Computed values

Within PET-OMAD-S (machine-learned potential), Hg4Zn2Se2STe3 (Pm) is found to have a highest zone-centre vibration of the computed cell of 278.0 cm⁻¹ and an energy of mixing from Hg4Zn2Se3Te3 and Hg4Zn2S3Te3 in the Pm structure of 0.135 meV/atom.

Within r²SCAN, ScAlGa (Imma) is found to have a volume of 17.5 Å³/atom.

Within GGA-PBEsol, the (11-20) surface of KGdO2 (R-3m) (7.0 Å film) is found to have a mean distance to the nearest neighbour of 2.293 Å, a distance between the film's outermost nuclei of 5.497 Å and a shortest distance between two atoms of 2.135 Å.

A 2D sheet of 3R-tungsten disulfide (R3m) (1-layer-thick film) was studied in rev-vdW-DF2, where its ionization potential equals 5.88 eV. In the lab, WS2 (R3m) shows an ionisation energy of 5.74 eV (film, 1 layer).